Calculated properties

| crystal | space group | case | functional | remark | net magnetic moment μ [μB/atom] | measured |
|---|---|---|---|---|---|---|
| Cs₂NiBr₅ | I4mm | - | PBE0 | - | 0.12 | - |
| WFe₂Ni | P4/mmm | - | optB88-vdW | - | 0.44 | - |
| AuMnO₂ | C2/m | using the AgMnO₂ cell parameters | PBEsol+SOC | - | 0.99 | - |
| M'-GdTaO₄ | - | -2% isotropic strain within the (001) plane | DFT-PBEsol | - | 1.17 | unstrained GdTaO4 (C2/c): saturation moment per atom 1.147 μB (powder, saturating magnetisation at 2 K and 9 T) |
| V3In | Pm-3n | - | PBEsol+SOC | - | 0.18 | - |
| HfMnPtRh | F-43m | - | DFT-PBEsol | - | 1.09 | - |
| CeCuAl₃ | Fmm2 | - | HISS | - | 0.21 | - |
| HfCo₂Ag | P4/mmm | - | DFT-PBEsol | - | 0.20 | - |
| ZrTiV₂S₈ | C2/m | - | HSE06+D3(BJ) | - | 0.17 | - |
| CoPtCu₁₀ | C2/m | - | DFT-HSE06 | - | 0.16 | - |
| NaMoIn₂F₆ | Fm-3m | - | r2SCAN+rVV10 | - | 0.30 | - |
| MnAl₂Te₄ | I-42m | - | DFT-r2SCAN | - | 0.00 | - |
| WVS₃Se | P3m1 | - | optB88-vdW | - | 0.11 | - |
| Co2CrS4 | P-42m | - | rVV10 | - | 0.26 | - |
| CuSiSO₂ | Pmc2₁ | at 1 gigapascals | HSE06+D3(BJ) | doubtful | 0.20 | - |
| MgV₂Cl₆ | C2/m | - | PBEsol+SOC | not the ground state | 0.67 | - |
| FeF4 | Cmmm | -0.75% uniaxial strain along [100] | DFT-HSE06 | not the ground state | 0.00 | - |
| Y₂Mn₂CoNiGe₄ | C222 | - | optB88-vdW | - | 0.61 | - |
| theta-MnN | I4/mmm | - | r2SCAN+rVV10 | - | 0.00 | - |
| Cu2InO4 | I41/a | - | DFT-PBEsol | - | 0.05 | - |
| BaIrH₆ | R-3m | - | DFT-HSE06 | - | 0.12 | - |
| CrAlH6 | R-3 | - | PBEsol+U | - | 0.38 | - |
| ScCo₄Zn | F-43m | - | rev-vdW-DF2 | - | 0.69 | - |
| Ba₂Er₂O₅ | C2/m | +2.25% biaxial strain parallel to (010), zero out-of-plane strain | DFT-PBEsol | - | 0.67 | - |